Simulation summary

Formula, Space group, Case, Theory, Remark, Highest optical phonon frequency at Γ [cm^-1], experiment
V5Al, Cmmm, -, r2SCAN, without LO-TO splitting, 394, -
Mg2Zn2S3Se, Pm, -1.6% uniaxial strain along [010], r2SCAN, without LO-TO splitting, 355, -
Cd6SSe4Te, P3m1, -, PBEsol, without LO-TO splitting, 272, -
half-Heusler TiPtGe, F-43m, "uniaxially strained by +2% along [001], zero transverse strain", WC, without LO-TO splitting, 233, -
SrPb2SnO, P4/mmm, -, HSE06, without LO-TO splitting, 329, -
Na2Li2SrP2, R-3m, -, r2SCAN, without LO-TO splitting, 381, -
SrAlF6, Fm-3m, -, PET-MAD-S 1.6 (machine-learned potential), without LO-TO splitting, 596, -
α-quartz SiO2, -, +0.5% axial strain in the [0001] direction, r2SCAN, without LO-TO splitting, 1164, "unstrained SiO2 (P3221): highest zone-centre phonon = 1157 cm⁻¹ (1.5 K, infrared reflectivity fit)"